Simulation summary

In2Sb2Te5Se (Pm) was studied in r2SCAN+D3(BJ), where its highest zone-center phonon frequency of the computed cell equals 177.3 1/cm and its mixing energy relative to InSbTe3 and InSbSe3 in the R3m structure equals -1.767 meV per atom.
Within DFT (r2SCAN), GeHf2SiSb2 (P-4m2) (keeping the GeNb2SiSb2 lattice) is found to have a ρph(300 K) in the ab plane of 12.23 micro-ohm cm, a c-axis resistivity due to electron-phonon scattering at 300 K of 41.70 micro-ohm cm, an electron-phonon interaction constant lambda of 0.299 and an electron mean free path at 300 K of 11.70 nm.
Al5P2AsBi2 (C2) was studied in hybrid DFT (HSE06), where its calculated minimum direct band gap equals 1.790 eV and its directional harmonic mean hole mass ⟨1/mh*⟩⁻¹ equals 0.282 m0.
IrHfLiGe (F-43m) was studied in DFT (LDA), where its calculated energy band gap equals 1.23 eV.
Within r2SCAN-L, Al2Co2Ti (I4/mmm) (at a pressure of 4 GPa) is found to have a calculated energy band gap of 0.00 eV.
Within OFR2, Be4Te3O (P-43m) is found to have an atomic volume of 17.6 A^3/atom.
SrBa3Cl8 (Pm-3m) was studied in DFT (r2SCAN), where its directional harmonic mean hole mass ⟨1/mh*⟩⁻¹ equals 1.206 m0, its highest zone-center phonon frequency of the computed cell equals 197.0 1/cm and its mixing energy relative to SrCl2 and BaCl2 in the Fm-3m structure equals 5.733 meV per atom.
Al2ZnSe4 (I-42m) (-1% (110) biaxial strain) was studied in hybrid DFT (HSE06), where its atomic volume equals 23.8 A^3/atom. When unstrained Al2ZnSe4 (I-4) is measured, the volume is 23.58 Å³/atom (diffraction).
Within DFT (PBEsol), NaScTe2 (R3m) (remark: without LO-TO splitting) is found to have a highest phonon wavenumber at q = 0 (without LO–TO splitting) of 251 1/cm.
MgSbO2F (P21/m) (uniaxial strain ∥ [001]: +1%) was studied in r2SCANh, where its calculated minimum direct band gap equals 4.876 eV.
Within SevenNet-l3i5 (machine-learned potential), CdZrIrNi (F-43m) is found to have a bulk modulus K of 160 GPa.
Co2TaTiSi2 (Amm2) was studied in DFT (r2SCAN) (remark: without LO-TO splitting), where its highest phonon wavenumber at q = 0 (without LO–TO splitting) equals 440 1/cm.
GaPd7 (Fm-3m) was studied in MACE-MPA-0 (machine-learned potential), where its bulk modulus K equals 147 GPa.
Within rVV10, WZrMo2S8 (P-6m2) is found to have a lowest optical phonon frequency at Γ (imaginary shown as negative) of 16.27 1/cm.
Cu2ScLaO2Te2 (P4mm) was studied in MACE-MPA-0 (machine-learned potential), where its atomic volume equals 19.2 A^3/atom.
Within DFT (LDA), TiIr (P4/mmm) (remark: doubtful: it includes the strain energy of another functional's geometry) is found to have a heat of formation of -0.87 eV per atom.
Within DFT (LDA), Mo3As (Pm-3n) (keeping the Nb3As lattice) (remark: doubtful) is found to have an electronic density of states near the Fermi level (within about 0.2 eV) of 0.796 states/eV per atom.
Within MACE-MPA-0 (machine-learned potential), MgRh2NiC (P4/mmm) (-0.8% biaxial strain in the (110) plane) is found to have an E_strain of 1.370 meV per atom and a mean in-plane stress σ∥ (positive = tensile) of -2.217 GPa.
PtSnHfSeS5 (P1) was studied in DFT (r2SCAN) (remark: doubtful: it includes the strain energy of another functional's geometry), where its heat of formation equals -0.85 eV per atom.
Within DFT (PBEsol), In2MgS4 (I-4) is found to have a static dielectric constant κ of 8.7.
Within DFT (PBEsol), Ag2LiSi (Fm-3m) (remark: without LO-TO splitting) is found to have a highest phonon wavenumber at q = 0 (without LO–TO splitting) of 356 1/cm.
Within hybrid DFT (HSE06), NiScAs (F-43m) (biaxially strained by -1.5% in the (001) plane, cell otherwise fixed) is found to have a calculated minimum direct band gap of 1.681 eV.
LaCoAs (I41md) (on the lattice of LaRhAs) was studied in HISS, where its magnetic moment per atom equals 0.33 μB/atom.
Within PET-OMat-S (machine-learned potential), InGa3P2Sb2 (P3m1) is found to have an atomic volume of 26.8 A^3/atom.